DFT results

crystal, symmetry, case, method, remark, result, experiment
Sn5MgO6, No. 8, pressurized to 3 GPa, PBE+D3(BJ), doubtful, static dielectric constant 19.5, -
C14 Laves phase TiFe2, P63/mmc, "-2.4% biaxial strain in the (0001) plane, other dimensions held", r²SCAN, doubtful, D(E) averaged from about 0.4 eV below to about 0.4 eV above E_F 0.797 states/eV per atom; spin polarisation of the electronic states near the Fermi level -8.46 %; largest single-site spin moment (m_max) 1.826 μB, "TiFe2 (P63/mmc): ordered moment 1.4 μB (for Fe, the largest, on the 6h site, at 4 K)"